First-principles data

Task: estimate the DFT (PBE) result for B2 NiSi.
Answer: calculated band gap Eg 0.00 eV
In experiments on NiSi (Pnma), the band gap is 0 eV (metallic, no gap).

Q: What does r2SCAN meta-GGA give for Rb2CuCl6 (C2/c, #15)?
A: The calculated band gap Eg is 1.15 eV.

Task: estimate the vdW-DF-cx result for Zr2NTe2 (P-3m1, #164).
Answer: calculated band gap Eg 0.00 eV

Task: estimate the HSE06 hybrid DFT result for Cu3InI6 (P-31m, #162).
Answer: calculated band gap Eg 1.35 eV

Task: estimate the DFT (PBE) result for YIr (P63/mmc).
Answer: calculated band gap Eg 0.00 eV

Q: What does G0W0 with spin-orbit coupling give for Cs2RbBiF6 (Fm-3m)?
A: The calculated band gap Eg is 6.90 eV.

Task: estimate the r2SCANh result for CuTaO3 (C2/m, #12).
Answer: calculated band gap Eg 2.60 eV
As measured, CuTaO3 (R-3c) has a band gap of 2.23 eV (powder, diffuse reflectance).

Q: What does r2SCAN+rVV10 give for CsCd2Se3 (P41212, #92)?
A: The calculated band gap Eg is 1.58 eV.